DFT results

We ran DFT (PBE) on Li2BeS2 [#115] and found that its crystallographic density D_x is 1.97 g/cm3, its decomposition energy (negative if stable) is 184 meV per atom and its cohesive energy is 3.67 eV/atom. We ran r2SCAN meta-GGA on zinc chloride (ZnCl2) [#227] and found that its enthalpy of formation is -1.3 eV/atom. Experimentally, ZnCl2 (phase not stated) has a formation enthalpy of -416 kJ/mol (298 K). We ran r2SCAN+D4 on boron trifluoride (BF3) [#176] and found that its enthalpy of formation is -3.0 eV/atom. We ran DFT (PBEsol) on UNiGe [#62] and found that its magnetization M is 0.0 Bohr magnetons per atom. When Zn3Hf4O9F4 [R3] is calculated with HSE06 hybrid DFT, the calculated minimum direct band gap is 5.40 eV, the crystallographic density D_x is 7.96 g/cm3 and the decomposition energy (negative if stable) is 74 meV per atom. When La3NbSb5 [P63/mcm] is calculated with DFT (PBE), the crystallographic density D_x is 7.38 g/cm3, the decomposition energy (negative if stable) is 25 meV per atom, the cohesive energy is 4.60 eV/atom and the density of states at the Fermi level is 0.58 per eV per atom. When CuVO3 [#12] is calculated with r2SCAN meta-GGA, the calculated minimum direct band gap is 0.70 eV. We ran DFT (PBE) on Li2Ce2Bi3 [#166] and found that its magnetization M is 0.0 Bohr magnetons per atom. We ran r2SCAN+rVV10 on Ba3Si2As4 [#15] and found that its mean atomic volume is 30 Å³ per atom. In the lab, Ba3Si2As4 (C2/c) shows a volume of 30.00 Å³/atom (diffraction). We ran r2SCAN meta-GGA on Mn2ZrW2I14 [#1] and found that its maximum local magnetic moment is 4.44 μ_B, its net magnetization is 0.00 T and its energy advantage of parallel spin alignment over the best alternative arrangement is -62 meV per magnetic atom. When K5SbTe [#123] is calculated with DFT (PBE), the magnetization M is 0.0 Bohr magnetons per atom. When K2V3SbO10 [#33] is calculated with r2SCAN+U (remark: the magnetic order is undecided), the maximum local magnetic moment is 1.47 μ_B, the net magnetization is 0.00 T and the energy advantage of parallel spin alignment over the best alternative arrangement is -1 meV per magnetic atom. When ZnIn3SnN5 [#8] is calculated with HSE06 hybrid DFT, the calculated minimum direct band gap is 0.32 eV. We ran DFT (PBE) on RhNbO4 [#109] and found that its magnetization M is 0.0 Bohr magnetons per atom. When V2FeNiP2 [Pmc21] is calculated with r2SCAN meta-GGA, the crystallographic density D_x is 6.71 g/cm3, the decomposition energy (negative if stable) is -5 meV per atom, the cohesive energy is 5.01 eV/atom and the density of states at the Fermi level is 0.08 per eV per atom. When Rb3U4O12 [#99] is calculated with r2SCAN+U, the crystallographic density D_x is 7.32 g/cm3. When ZnWMoO7 [#4] is calculated with r2SCAN meta-GGA, the magnetization M is 0.0 Bohr magnetons per atom. We ran DFT (PBE) on HoWC2 [#62] and found that its enthalpy of formation is -0.3 eV/atom. When Sb2TeSe2 [#160] is calculated with a Pourbaix diagram (r2SCAN+D4, with tabulated energies of ions and oxides), the max. dissolved or volatilized atom fraction (O and H not counted, pH 7, E = −0.7 to 0.7 V) is 100 %, the Pilling–Bedworth ratio for the O-containing solids formed at the material's least stable point from −0.7 to 0.7 V at pH 7 is 0.0 and the max. ΔG_pbx (pH 7, −0.7 to 0.7 V) is 1.05 eV/atom. We ran r2SCAN+U on Li2SnO3 [C2/m] and found that its mean atomic volume is 10 Å³ per atom. When vanadium oxydibromide (VOBr2) [#5] is calculated with r2SCAN+rVV10, the mean atomic volume is 21 Å³ per atom. We ran r2SCAN meta-GGA on HSi2O3F [#5] and found that its crystallographic density D_x is 1.32 g/cm3, its decomposition energy (negative if stable) is 26 meV per atom and its cohesive energy is 5.53 eV/atom. When manganese(II) oxide (MnO) [#194] is calculated with PBE+U, the enthalpy of formation is -2.0 eV/atom. When MnO (Fm-3m) is measured, the formation enthalpy is -385.2 kJ/mol (powder, tabulated thermochemical value). We ran r2SCAN meta-GGA on yttrium fluoroselenide (YSeF) [#131] and found that its enthalpy of formation is -3.2 eV/atom.